Simulation summary

At the PET-MAD-S 1.6 (machine-learned potential) level, cubic Ti-Ru-Al compound TiRuAl2 [F-43m, #216] shows an E_f of -0.63 eV per atom.
At the DFT (r2SCAN) level, tetragonal Sr-Ag-Au compound SrAg2Au2 [I4/mmm, #139] shows an E_f of -0.42 eV per atom.
According to DFT (PBEsol), cubic Ba2ScZrO6 (barium scandium zirconium oxide) [Fm-3m, #225] has an E_f of -3.13 eV per atom.
At the DFT (PBEsol) level, monoclinic ordered Mg0.25Zn0.75S0.5Se0.5 [Pm, #6] shows an E_f of -0.85 eV per atom.
According to rVV10, GeSiC3 [R-3m] has an E_f of 0.44 eV per atom.
At the MACE-MPA-0 (machine-learned potential) level, monoclinic InSbTe3 [P21/m, #11] shows an E_f of -0.21 eV per atom.
At the PET-OMat-S (machine-learned potential) level, CaYRu2Si2 [P4mm] shows an E_f of -0.73 eV per atom.
According to DFT (r2SCAN), wolframite-type MgMoO4 has an E_f of -2.49 eV per atom. Experimentally, MgMoO4 (C2/m) has a formation enthalpy of -1400 kJ/mol (298 K, Kubaschewski's thermochemical tables).
According to WC, tetragonal Ba-Ag-Pb compound BaAg3Pb [I4mm, #107] has an E_f of -0.18 eV per atom.
According to DFT (LDA), GaAlPSb [Pmm2] has an E_f of -0.26 eV per atom.
At the DFT (r2SCAN) level, Ca2OPo [P4/nmm] shows an E_f of -2.40 eV per atom.
According to DFT (LDA), Ag2In [Fd-3m] has an E_f of 0.03 eV per atom.
At the DFT (PBEsol) level, rhombohedral Au-Cu-Sn compound Au2CuSn [R3m, #160] shows an E_f of -0.03 eV per atom.
According to r2SCAN+D3(BJ), tetragonal MgCuZn2Se4 (magnesium copper zinc selenide) [I-42m, #121] (remark: doubtful: it includes the strain energy of another functional's geometry) has an E_f of -0.75 eV per atom.
At the PET-OMat-S (machine-learned potential) level, tetragonal RbAgSe (rubidium silver selenide) [P4/nmm, #129] shows an E_f of -0.64 eV per atom.
According to DFT (PBEsol), orthorhombic Nb-Ga compound Nb3Ga [Pmmn, #59] has an E_f of -0.12 eV per atom.